Crystal & Space group & lab value & Functional & Average volume per atom [Å³ per atom] \\
\hline
Li$_2$SiO$_3$ & Cmc2$_1$, no. 36 & volume = 9.83 Å³/atom (298 K, diffraction) & HSE06 hybrid DFT & 9.8 \\